1. CsAu (Fm-3m): optPBE-vdW V/N 49.9 Å3/atom; vs experiment: CsAu (Pm-3m): volume = 38.71 Å³/atom (diffraction)
2. Cs<sub>3</sub>H<sub>2</sub>F (P-3m1): PBEsol+D3(BJ) CBM effective mass 0.53 m_e